Simulation summary

zinc chromium fluoride ZnCrF6 (R-3), +2.4% strain along [0001], no Poisson relaxation by HISS (remark: without LO-TO splitting) → highest Γ-point phonon frequency 690 cm⁻¹
Nb3Pt4 intermetallic (I4/mmm) by HISS (remark: without LO-TO splitting) → highest Γ-point phonon frequency 258 cm⁻¹
AuAgN4Te2 (P-1), +1.5% strain along [010], no Poisson relaxation by r2SCAN+D3(BJ) (remark: without LO-TO splitting) → highest Γ-point phonon frequency 2401 cm⁻¹
Pt5S3Se5Te2 (P3m1), at 4 GPa by r2SCAN+D3(BJ) (remark: without LO-TO splitting) → highest Γ-point phonon frequency 316 cm⁻¹
LaRu2Si2B (P4/mmm) by hybrid DFT (HSE06) (remark: without LO-TO splitting) → highest Γ-point phonon frequency 561 cm⁻¹
manganese nitride Mn2N (P6_3/mmc), P = 6 GPa by HISS (remark: without LO-TO splitting) → highest Γ-point phonon frequency 678 cm⁻¹
monoclinic GaTe by PET-OMat-S+D3(BJ) (machine-learned potential) (remark: without LO-TO splitting) → highest Γ-point phonon frequency 277 cm⁻¹ [expt.: highest zone-centre phonon = 283 cm⁻¹ (monoclinic layered, single crystal, 300 K, micro-Raman)]
Zr3AgAu5Al3 intermetallic (Imm2) by EAM (force field) (remark: without LO-TO splitting) → highest Γ-point phonon frequency 204 cm⁻¹